Computed values

We ran PBEsol on Rh2CoAl3 in P-3m1 and found that its ρλ perpendicular to the c-axis is 17.00 10⁻¹⁶ Ω m², its product of resistivity and electron mean free path along the c direction is 17.08 10⁻¹⁶ Ω m², its Poisson's ratio ν_H in the Hill approximation is 0.277, its isotropic aggregate V_P is 6.766 km s⁻¹, its transverse acoustic velocity v_T in polycrystalline form is 3.761 km s⁻¹ and its Debye temperature from elastic constants is 536.3 K.
When Si1 Ta1 Ti1 in I4/mmm is calculated with PBEsol (remark: doubtful: it relaxed to a cell whose proportions differ from the given one's by over 8%), the mean density of states in a window of roughly ±0.4 eV centred on E_F is 0.600 states/eV per atom and the maximum phonon frequency at Γ (simulation cell) is 386.5 cm-1.
We ran PBEsol on W3VC2Si2 in P3m1 (remark: without LO-TO splitting) and found that its highest-frequency Γ mode without LO–TO splitting is 646 cm-1.
We ran HSE06 on As1 Sr2 in I4/mmm and found that its mean atomic volume is 33.3 Å³/atom.
When Ag3AlGa2O6 in C2/m (+1% uniaxial strain along [001]) is calculated with r2SCAN, the a-axis lattice constant is 5.106 angstrom, the b-axis lattice constant is 8.844 angstrom, the lattice parameter c is 6.476 angstrom, the D_calc is 6.950 g/cm3, the ⟨d_NN⟩ is 1.982 angstrom and the minimum first-shell coordination distance d_min of O is 1.922 angstrom.
We ran HSE06 on I4 In2 Sr1 in C2/m and found that its theoretical lowest direct band-gap energy E_dir is 3.298 eV.
We ran HSE06 on C2 Mg1 in P42/mnm (-0.8% equibiaxial strain in (110)) and found that its theoretical lowest direct band-gap energy E_dir is 3.964 eV.
We ran r2SCAN on Nb1 O7 Sn2 Ta1 in Cm (ε_[001] = +3%, uniaxial) and found that its a-axis lattice constant is 8.057 angstrom, its b-axis lattice constant is 6.946 angstrom, its lattice parameter c is 5.644 angstrom, its D_calc is 6.572 g/cm3, its ⟨d_NN⟩ is 1.941 angstrom and its minimum first-shell coordination distance d_min of Sn is 2.170 angstrom.
When Al2 As1 B1 P2 in P3m1 (ε_biax = +1% in the (0001) plane, all other strains zero) is calculated with TASK, the theoretical band-gap energy is 1.71 eV.
When In2 Se1 in P-3m1 (ε_biax = -1.5% in the (11-20) plane, all other strains zero) is calculated with HSEsol, the theoretical band-gap energy is 0.00 eV.
When C4 Hf1 Si3 in P-4m2 (cell parameters taken from TiSi3C4) is calculated with DD-RSH-CAM, the theoretical lowest direct band-gap energy E_dir is 1.772 eV.
We ran HSE06 on Ca2 La4 Mn2 N1 O1 in I4/mmm and found that its mean atomic volume is 26.1 Å³/atom.
We ran HSE06 on Li3 S3 Sc2 Te3 Y1 in P31m (-1.6% equibiaxial strain in (10-10)) and found that its theoretical band-gap energy is 1.96 eV.
We ran r2SCAN on A15 Cr3Ge (-3% equibiaxial strain in (111)) and found that its mean density of states in a window of roughly ±0.2 eV centred on E_F is 0.708 states/eV per atom, its strain energy is 33.54 meV per atom and its mean in-plane stress σ_∥ (positive = tensile) is -15.96 GPa.
When Ge1 Hf1 O8 Sn2 in Cmmm is calculated with HSE06+BSE, the RI at 589 nm (incl. excitons) is 2.050.
We ran PBEsol on Cd2Zn3Al in R-3m and found that its mean density of states in a window of roughly ±0.2 eV centred on E_F is 0.316 states/eV per atom, its Drude ħω_p (rms average over x, y and z) is 8.261 eV, its basal-plane Drude plasma energy ħω_p is 7.416 eV, its intraband plasma energy for polarisation parallel to the c axis is 9.732 eV, its product of resistivity and electron mean free path, averaged over directions is 9.350 10⁻¹⁶ Ω m² and its ρλ perpendicular to the c-axis is 11.21 10⁻¹⁶ Ω m².
When ZnCdAl2Br8 in P1 (on the lattice of ZnCdAl2Cl8) is calculated with r2SCAN+D3(BJ) (remark: without LO-TO splitting), the highest-frequency Γ mode without LO–TO splitting is 460 cm-1.
When cubic BaSnO3 in Pm-3m is calculated with HISS, the mean atomic volume is 13.8 Å³/atom. In the lab, it shows a volume of 13.87 Å³/atom (diffraction).
We ran optB88-vdW on ordered Ta0.5Nb0.5Pd2 in Pmmm and found that its mean density of states in a window of roughly ±0.2 eV centred on E_F is 0.620 states/eV per atom.
We ran HSEsol on Ir3 Mg1 in Imm2 and found that its mean density of states in a window of roughly ±0.2 eV centred on E_F is 0.341 states/eV per atom, its Fermi velocity averaged over the Fermi surface is 7.336 10⁵ m/s, its Voigt–Reuss–Hill shear modulus is 153.6 GPa, its Young's modulus (Voigt–Reuss–Hill average) is 393.3 GPa, its Poisson's ratio ν_H in the Hill approximation is 0.280 and its isotropic aggregate V_P is 5.302 km s⁻¹.
When rhombohedral LaAlO3 (+0.8% equibiaxial strain in (10-10)) is calculated with PBEsol, the minimum optical phonon frequency ω_min at the Γ point (imaginary modes negative) is 49.54 cm-1, the κ_l,avg (300 K) is 8.194 W/(m·K) and the average κ_L at room temperature (isotopically pure) is 8.201 W/(m·K). When unstrained LaAlO3 (R-3c) is measured, the thermal conductivity is 0.32 W/(cm K), or 32 W/(m K) (single crystal, substrate at superconducting YBCO bolometer operating temperature).
We ran PET-OMat-S+D3(BJ) (machine-learned potential) on Li2 S1 Sc2 Se4 Zn1 in Cm and found that its enthalpy of formation is -1.29 eV atom⁻¹.
When O4 Pb1 Sr2 in I4/mmm (cell parameters taken from Sr2GeO4) is calculated with RS-DDH+SOC, the theoretical band-gap energy is 3.77 eV. When O4 Pb1 Sr2 (Pbam) is measured, the optical gap is 1.75 eV (roughly, at room temperature, by diffuse reflectance, on a powder).
When Au4AgIn in C2/m is calculated with PBEsol, the minimum optical phonon frequency ω_min at the Γ point (imaginary modes negative) is 54.83 cm-1, the electron-phonon interaction constant lambda is 0.360 and the electronic MFP λ_e (T = 300 K) is 13.66 nm.